r²SCAN+D3(BJ) gives C12H12CrO6 (R3) (at 1.5 GPa) (remark: without LO-TO splitting) a maximum zone-center phonon frequency (no LO-TO splitting) of 3297 1/cm.
LDA predicts that Ag2CdSnSe2Te2 (No. 5) (remark: doubtful: it includes the strain energy of another functional's geometry) has a formation energy of -0.17 eV atom⁻¹.
r²SCAN predicts that MoFeGa (Imm2) (spins up-up-down) (remark: doubtful: it relaxed to a cell whose proportions differ from the given one's by over 8%) has a theoretical E_g of 0.00 eV.
SCAN predicts that MgLa2SiO6 (No. 148) has an orientationally averaged effective hole mass (harmonic average) of 1.799 m0.
PET-OMAD-S (machine-learned potential) gives BiTeS (No. 12) (+2% isotropic strain within the (001) plane) an E(ε) − E(0) of 2.117 meV per atom and a mean in-plane stress (negative in compression) of 0.617 GPa.
HSE gives Ba4Pt (No. 221) (+0.75% isotropic strain within the (001) plane) a mean atomic volume of 53.3 A^3/atom.
GGA-PBEsol gives AgAuCu4 (C2/m) a mean atomic volume of 13.4 A^3/atom.
LDA gives a two-dimensional crystal of ordered SnSe0.5Te0.5 an E_vac − E_CBM of 3.71 eV.
LDA gives β-tin Si (I41/amd) (remark: doubtful: it includes the strain energy of another functional's geometry) a ΔE relative to P6/mmm of -6.56 meV per atom.
LDA predicts that RbCN (Pmmn) (remark: without LO-TO splitting) has a maximum zone-center phonon frequency (no LO-TO splitting) of 2124 1/cm.
EAM (force field) gives hunchunite (Au2Pb) (-1% isotropic strain within the (001) plane) a lowest q = 0 optical phonon frequency ν_opt (minus sign if imaginary) of 44.97 1/cm.
vdW-DF3-opt2 predicts that TiPtPb (No. 216) has a theoretical E_g of 0.76 eV.
v2-sregTM gives PtRhNiAl3 (No. 99) (-2.4% uniaxial strain parallel to [110]) a theoretical E_g of 0.00 eV.
HSE predicts that Y4PdAu2Zn (No. 166) has a bulk modulus of 82 GPa.
LDA gives KNaAl2Ge2 (No. 99) a theoretical E_g of 0.00 eV.
In experiments on unstrained Zn2SiO4 (Imma), the volume is 9.90 Å³/atom (diffraction). r²SCAN predicts that Zn2SiO4-V (Imma) (-1.2% biaxial strain in the (100) plane) has a mean atomic volume of 9.8 A^3/atom.
vdW-DF2 gives VMn2Si (No. 123) (+1.5% isotropic strain within the (001) plane) an orbital magnetic moment of the most magnetic element of 0.013 Bohr magnetons, an E(ε) − E(0) of 5.786 meV per atom and a mean in-plane stress (negative in compression) of 5.301 GPa.
r²SCAN predicts that PbSnBeSe3 (P21/m) has a formation energy of -0.57 eV atom⁻¹.
PET-MAD-S 1.6 (machine-learned potential) gives CuGaTeS (No. 9) (-2% isotropic strain within the (001) plane) an E(ε) − E(0) of 4.201 meV per atom and a mean in-plane stress (negative in compression) of -1.524 GPa.
HSE gives Hf3Ru3GeSi2 (No. 189) a D(E) averaged from about 0.2 eV below to about 0.2 eV above E_F of 0.323 states/eV per atom.
r²SCAN predicts that Nb15Sn (No. 221) has a formation energy of -0.04 eV atom⁻¹.
GGA-PBEsol gives Co3FeNi4 (No. 8) a mean atomic volume of 10.5 A^3/atom.
As measured, C18H10Cl2O2S2 (P21/c) has a = 4.646, b = 15.943, c = 10.191 Å (single crystal, 130 K, single-crystal X-ray diffraction, on the paper's own axes). r²SCAN+D3(BJ) predicts that C18H10Cl2O2S2 (No. 14) has a length of lattice vector a of 4.686 Å, a lattice constant b of 15.85 Å, a c-axis length of 10.12 Å, a crystallographic density D_x of 1.750 g/cm3, an average distance from each atom to its closest neighbor of 1.266 Å and a conventional unit-cell parameter β of 96.74 degrees.
GGA-PBEsol predicts that Ni2GaS3 (Cc) has a mean atomic volume of 16.6 A^3/atom.
LDA predicts that SnSi8C (R3m) (remark: doubtful) has a D(E) averaged from about 0.2 eV below to about 0.2 eV above E_F of 0.122 states/eV per atom.
r²SCAN predicts that Ta4VPd (No. 38) (+1% uniaxial strain parallel to [100]) has a mean atomic volume of 16.8 A^3/atom.
PET-OMat-S (machine-learned potential) gives AlW4 (I4/m) a bulk modulus of 250 GPa.
GGA-PBEsol predicts that Na2ScCrSe4 (No. 10) (up-up-down spin configuration) has an average distance from each atom to its closest neighbor of 2.675 Å.
MACE-MPA-0 (machine-learned potential) gives NbWMn2 (Fm-3m) a lowest q = 0 optical phonon frequency ν_opt (minus sign if imaginary) of 174.3 1/cm.
GW (G₀W₀@r²SCAN) gives InGa7Te3Se5 (No. 156) (+1.5% isotropic strain within the (0001) plane) a theoretical E_g of 1.09 eV.
rSCAN predicts that Mo2Al3 (No. 139) ((001) biaxial strain, ε_∥ = +2.4%, ε_⊥ = 0) has a D(E) averaged from about 0.2 eV below to about 0.2 eV above E_F of 0.462 states/eV per atom.
LDA predicts that HfTaSe4 (No. 164) ((0001) biaxial strain, ε_∥ = +1.5%, ε_⊥ = 0) has a D(E) averaged from about 0.2 eV below to about 0.2 eV above E_F of 0.437 states/eV per atom.